Simulation summary

Task: estimate the AIREBO (force field) result for cubic diamond (C) (biaxially strained by +0.5% in the (111) plane).
Answer: E(ε) − E(0) 1.217 meV/atom and mean in-plane stress (negative in compression) 6.837 GPa

Task: estimate the EAM (force field) result for Ag (#12) (biaxially strained by -2.4% in the (001) plane).
Answer: E(ε) − E(0) 5.453 meV/atom and mean in-plane stress (negative in compression) -2.286 GPa

Task: estimate the GW (G0W0@PBEsol) result for BN (P63/mmc) (+3.6% biaxial strain in the (0001) plane, other dimensions held).
Answer: calculated smallest valence-to-conduction band gap at the same k-point 4.846 eV
Measurements on BN (hexagonal (layered), P63/mmc) find a smallest direct gap of 6.42 eV (film, 300 K, photocurrent excitation spectroscopy).

Task: estimate the PET-MAD-S 1.6 (machine-learned potential) result for InGaSe3 (Cm) (remark: doubtful: it relaxed to a cell whose proportions differ from the given one's by over 8%).
Answer: ΔE_f -0.60 eV/atom

Q: What does DFT (LDA) give for TiSi5N8 (I-4)?
A: The elastic stiffness constant C33 is 309.9 GPa, the elastic stiffness constant C44 is 153.5 GPa and the ν_VRH is 0.322.

Q: What does DFT-PBE give for GeS (#160) (biaxially strained by +1.5% in the (0001) plane)?
A: The volume per atom is 21.3 Å3/atom.
In experiments on unstrained GeS (Pnma), the volume is 20.48 Å³/atom (diffraction).

Q: What does DFT (r2SCAN) give for O3-RhNaO₂?
A: The electron band mass is 0.90 m_0.

Task: estimate the DFT (LDA) result for In₃Ru (#136).
Answer: calculated smallest valence-to-conduction band gap at the same k-point 0.557 eV